Calculated properties

- (001)-oriented molybdenum surface, 9.4 Å thick: LDA work function 4.3 eV [expt.: work function = 4.5 eV (single crystal, (001) face, thermionic emission)]
- PtCuAl4 (R-3m), (11-20) surface, 6.2 Å film: PBEsol work function 4.6 eV
- graphite (C) (P63/mmc), sheet, 1 layer: r²SCAN+rVV10 (remark: doubtful) work function 4.3 eV [expt.: C (P63/mmc): work function = 4.8 eV (film, 7 layers, Kelvin probe force microscopy in ultra-high vacuum)]
- (10-10)-oriented tungsten mononitride surface (No. 186), 9.9 Å thick: r2SCAN work function 4.9 eV [expt.: WN (phase not stated): work function = 5 eV (capacitor top electrode material)]